First-principles data

Sr2Y2O5 (P4/mmm) / PBEsol / mean electron mass 0.37 m_e
tetragonal Zr12Cu3Ni (I4/mmm, tetragonal) / HSE06 / volume 20 Å³/atom
rhombohedral GdYSb2 (R-3m, rhombohedral) / PBEsol / density 7.003 g/cm³ / mean distance to the nearest neighbour 3.070 Å / lattice constant a 4.346 Å / lattice constant c 21.29 Å / mean distance from the Sb site to its 6 nearest neighbours 3.073 Å
orthorhombic Cd3MgS2Se2 (Cmmm, orthorhombic), uniaxially strained by +0.5% along [010] / r2SCAN / longest distance from Mg to its first shell of neighbours 2.773 Å / mean transverse strain -0.139 %
orthorhombic SrMn2N3 (Cmcm, orthorhombic) / PBEsol+DMFT / largest lasting moment of a d shell in the paramagnet 0.510 μB / largest instantaneous moment of a d shell 1.987 μB / mass enhancement of the quasiparticles 1.559
rhombohedral Ti3NiS6 (R-3, rhombohedral), uniaxially strained by +1.5% along [1-100] / r2SCAN / density of states within about 0.2 eV of the Fermi level 0.345 states/eV per atom / energy relative to the unstrained cell 1.580 meV/atom / uniaxial stress, positive in tension 2.164 GPa
BaRuGeO6 (P312) / TASK / density of states within about 0.2 eV of the Fermi level 0.408 states/eV per atom / spin polarisation near the Fermi level 99.99 % / largest spin moment on one atom 1.505 μB
monoclinic CoPt4Ni3Si4 (Pm, monoclinic), -3% equibiaxial strain in (001) / r2SCAN / calculated band gap 0.0 eV
orthorhombic RuNi3Ge2Si2 (Amm2, orthorhombic) / MS2 / density of states within about 0.2 eV of the Fermi level 0.187 states/eV per atom
monoclinic In5GaN2As4 (Cm, monoclinic) / r2SCAN / energy of formation -0.1 eV/atom
hexagonal Pt2Al3 (P63/mmc, hexagonal) / r2SCAN-L / calculated band gap 0.0 eV
tetragonal MgCd2HgS4 (I-42m, tetragonal), uniaxially strained by +0.8% along [100] / LDA / volume 24 Å³/atom
BaSrIn4O8 (Pm) / PBEsol / mean electron mass 0.31 m_e
cubic CO2 (Fm-3m, cubic) / RPA@r2SCAN / energy relative to the P42/mnm structure 3791 meV/atom
rhombohedral CuSnBi (R-3m, rhombohedral) / r2SCAN+SOC / volume 25 Å³/atom
trigonal CsGeBiCl6 (P312, trigonal) / PBEsol / mean electronic relative permittivity 3.292 / long-wavelength refractive index (mean over directions) 1.814 / birefringence (extraordinary less ordinary index) -0.220
tetragonal RePd2Co (I4/mmm, tetragonal), in the MnPd2Co lattice / PBEsol / mean distance to the nearest neighbour 2.650 Å / mean distance from the Re site to its 12 nearest neighbours 2.662 Å
orthorhombic MoCr2Ge (Ama2, orthorhombic) / r2SCAN / longest distance from Mo to its first shell of neighbours 2.890 Å
orthorhombic AuNi4 (Immm, orthorhombic) / EAM (force field) / volume 12 Å³/atom
rhombohedral RbK4AuAs2 (R-3m, rhombohedral) / MACE-MPA-0 (machine-learned potential) / elastic constant C44 2.83 GPa / Poisson's ratio (Hill average) 0.342 / longitudinal speed of sound in a polycrystal 2.592 km/s / transverse speed of sound in a polycrystal 1.270 km/s / elastic Debye temperature 132.2 K
orthorhombic Mn3Sn2 (Pnma, orthorhombic), -0.75% equibiaxial strain in (001) / r2SCAN / net moment 1.9 μB/atom
trigonal TiW3S4Se4 (P3m1, trigonal) / LDA / density of states within about 0.4 eV of the Fermi level 0.155 states/eV per atom
C2F6Hg2O6S2 (P-1), at 6 GPa / SevenNet-0+D3(BJ) (machine-learned potential) / volume 11 Å³/atom; vs observed: C2F6Hg2O6S2 (P-1) at ambient pressure: volume 15.53 Å³/atom (diffraction)
Na2BaSrB2O6 (Cm), -1% biaxial strain in the (100) plane / PBEsol / mean electron mass 0.52 m_e
tetragonal LuScNb2Si2 (P4mm, tetragonal) / HSE06 / density of states within about 0.4 eV of the Fermi level 0.634 states/eV per atom
cubic TiCoCu4 (F-43m, cubic) / MACE-MPA-0 (machine-learned potential) / bulk modulus 149 GPa
orthorhombic WMoRu5Ir (Amm2, orthorhombic) / PBEsol / calculated band gap 0.0 eV
Co3Fe3Cu2 (Cmmm) / HSE06 (remark: doubtful: the cell isn't fully relaxed) / energy of formation -0.1 eV/atom
monoclinic Ba2GaSnAs (P21/m, monoclinic) / r2SCAN / volume 36 Å³/atom
FeRhCu (P4/nmm) / PBEsol / density 10.15 g/cm³ / mean distance to the nearest neighbour 2.533 Å / lattice constant a 2.615 Å / lattice constant c 10.64 Å / mean distance from the Cu site to its 12 nearest neighbours 2.549 Å
triclinic C6Al2Cl10N2S4 (P-1, triclinic), +2% uniaxial deformation along [001], cell otherwise fixed / rVV10 / mean electron mass 1.99 m_e
tetragonal KV2S2O (P4/mmm, tetragonal), -0.8% equibiaxial strain in (001) / HSE03 / net moment 0.0 μB/atom